Simulation summary

Compound; Symmetry; System; Theory; Remark; Result; experiment
S1 Se2 Zn3; #156; As_{Se} (site 1 of 2), 1-in-8 replacement; r²SCAN0; -; "calculated largest gap near EF 2.211 eV; calculated ε(lowest unoccupied) − ε(highest occupied) 0.000 eV"; -
Al1 Ga1 In3 Sb5; #6; -; PET-OMAD-S (machine-learned potential); -; "longitudinal wave speed cL in a polycrystal 3.762 km/s; isotropic aggregate VS 2.060 km/s; θD from elastic constants 215.0 K"; -
w-BN (112̄0); -; 6.4-Å-thick slab; HSE06@PBE; -; calculated E_gap 5.07 eV; bulk BN (hexagonal, P63/mmc): band gap 6.4 eV (approximate)
C3 Ge3 Si5 Sn1; #8; -; DFT (r2SCAN); -; D(E) averaged from about 0.4 eV below to about 0.4 eV above EF 0.091 states/eV per atom; -
beta-Si₃N₄ (0001); -; 4.4-Å-thick slab; DFT-PBE; -; electron affinity 4.53 eV; Si3N4 (amorphous): electron affinity 2.1 eV
Ca1 La2 O6 Sn1; #148; Bi_{Sn}, 1-in-4 replacement; DFT-PBE; -; "lattice parameter a 6.048 Å; cell length c 14.60 Å; average of the 6 shortest interatomic distances from the doping site 2.234 Å; relative change in mean atomic volume 2.751 %"; -
Al3 As2 Sb1 (112̄0); #156; 10.3-Å-thick slab; DFT-PBE; -; ionization energy 5.03 eV; -
Ge1 O4 Si1 (001); #4; 7.0-Å-thick slab; DFT-PBEsol; -; specific surface energy 1.58 J m-2; -
Pb5Se3Te2; C2/m; (100) surface, 6.4 Å film; vdW-DF; -; ionization energy 4.58 eV; -
Sn1 Te4 Zr1; -; two-dimensional crystal; DFT-PBEsol; -; D(E) averaged from about 0.4 eV below to about 0.4 eV above EF 0.413 states/eV per atom; -
Al1 As1 In2 P2; #156; -; DFT (r2SCAN); -; "lattice parameter a 4.118 Å; cell length c 10.12 Å"; -
Ge1 Si1 Ti2; #10; neutral Si_{Ge}, 24-atom host supercell; DFT (r2SCAN); -; D(E) averaged from about 0.4 eV below to about 0.4 eV above EF 0.565 states/eV per atom; -
SnO2; P3221; (0001) surface, 10.4 Å film; LAK; -; ionization energy 7.67 eV; SnO2 (rutile, P42/mnm): ionisation energy 8.5 eV
Ga3 Pt2; #164; -; DFT-PBEsol; -; heat of formation -0.63 eV atom⁻¹; -
orthorhombic BaCl₂ (010); #62; 7.1-Å-thick slab; HSE06@PBE; -; ionization energy 8.40 eV; -
NiFe; -; (001) film, about 8 Å thick ({311} on the underlying cubic axes); LDA (VWN); -; "D(E) averaged from about 0.2 eV below to about 0.2 eV above EF 0.962 states/eV per atom; electron spin polarization in an energy window around EF -58.78 %; max. atomic spin moment ms 2.793 Bohr magnetons"; -
As1 Ga3 P2; #156; neutral Vac_{Ga} (next to 1 As and 3 P), 24-atom simulation cell, with respect to the elemental phases; SevenNet-l3i5 (machine-learned potential); -; formation energy 2.84 eV; -
alpha-As₂Te₃; -; two-dimensional crystal, 2 monolayers; optB86b-vdW; -; calculated E_gap 0.51 eV; bulk As2Te3 (monoclinic, C2/m): band gap 1.0 eV (0 K)
HfS3; P21/m; sheet, 1 layer; DFT-PBEsol; -; ionization energy 5.88 eV; -
Ga2 N1 P1 (112̄0); #160; 5.3-Å-thick slab; DFT-PBEsol; -; specific surface energy 0.80 J m-2; -
Hf2Zr3S10; C2/m; -; r²SCAN+D3(BJ); doubtful: differences from other cells or methods may come from unequal k-meshes, smearings or other settings; hole effective mass mh* harmonically averaged over directions 0.801 m0; -
Co2 Ni1 Rh1; #25; -; PET-OMat-S (machine-learned potential); -; heat of formation 0.03 eV atom⁻¹; -
BSb; F-43m; (110) surface, 7.5 Å film; RPBE; -; electron affinity 4.36 eV; -
Mo1 Ti1 (010); #65; 13.8-Å-thick slab; EAM (force field); -; specific surface energy 1.76 J m-2; -